At the DFT-HSE06 level, 2H-ZnS shows a calculated direct gap E$_g$^dir of 3.44 eV. In the lab, ZnS (P63mc) shows a band gap of 3.91 eV (2H, 2 K, gap at Gamma). At the PBE0 level, orthorhombic Al$_3$O$_4$F [Cmcm, #63] shows a calculated direct gap E$_g$^dir of 7.62 eV, a mass per unit volume of 3.36 g/cc and an energy above the convex hull of competing phases of 110 meV atom⁻¹. According to DFT-HSE06, cubic Ba$_4$Al$_6$O$_{12}$Te [I-43m, #217] has a calculated direct gap E$_g$^dir of 3.71 eV and a calculated electronic band gap E$_g$ with SOC included of 3.51 eV. According to r²SCAN+rVV10, Sr4MgSiTe2Se [P63/mmc] has a calculated direct gap E$_g$^dir of 1.48 eV. According to DFT-r2SCAN, Zr3O5(TeO3) [P-1] has a calculated direct gap E$_g$^dir of 2.92 eV. At the DFT-HSE06 level, TiSn2O6 [P42/mnm] shows a calculated direct gap E$_g$^dir of 3.58 eV, a mass per unit volume of 6.15 g/cc and an energy above the convex hull of competing phases of 39 meV atom⁻¹. According to DFT-HSE06, tetragonal MgB$_2$O$_4$ [I-4, #82] has a calculated direct gap E$_g$^dir of 8.89 eV, a mass per unit volume of 3.16 g/cc and an energy above the convex hull of competing phases of 48 meV atom⁻¹. According to r²SCAN+rVV10, monoclinic ZnInAsTe [Cc, #9] (no spin) has a calculated direct gap E$_g$^dir of 0.85 eV. At the PBE0 level, orthorhombic SrLa$_2$UO$_7$ [Cmcm, #63] shows a calculated direct gap E$_g$^dir of 3.88 eV, a mass per unit volume of 6.60 g/cc and an energy above the convex hull of competing phases of 45 meV atom⁻¹. According to HSE06+D3, 9R-SiC [R3m] has a calculated direct gap E$_g$^dir of 4.47 eV, a mass per unit volume of 3.31 g/cc and an energy above the convex hull of competing phases of -352 meV atom⁻¹. In the lab, SiC (cubic, F-43m) shows a smallest direct gap of 6.0 eV (300 K). In the lab, SiC (α, P63mc) shows a density of 3220 kg/m³ (298 K). According to DFT-HSE06, trigonal Rb$_3$K(TeO$_3$)$_2$ [P-3, #147] has a calculated direct gap E$_g$^dir of 5.01 eV. According to DFT-HSE06, rhombohedral GdBiO$_3$ [R-3, #148] has a calculated direct gap E$_g$^dir of 3.89 eV. In the lab, GdBiO3 (fluorite-type cubic, Fm-3m) shows a band gap of 2.25 eV (powder, UV-Vis diffuse reflectance). At the DFT-PBEsol level, MgAl2Si10O24 [P1] shows a calculated direct gap E$_g$^dir of 4.37 eV. According to DFT-HSE06, orthorhombic LiSiB [Pnma, #62] has a calculated direct gap E$_g$^dir of 1.43 eV. At the r²SCANh level, monoclinic ordered In$_2$Se$_{2.5}$S$_{0.5}$ [C2/m, #12] shows a calculated direct gap E$_g$^dir of 0.72 eV, a mass per unit volume of 5.77 g/cc and an energy above the convex hull of competing phases of 92 meV atom⁻¹. At the DFT-HSE06 level, TlLaMo2O8 [I-4] shows a calculated direct gap E$_g$^dir of 3.52 eV, a calculated electronic band gap E$_g$ with SOC included of 3.32 eV, a mass per unit volume of 5.91 g/cc and an energy above the convex hull of competing phases of 38 meV atom⁻¹.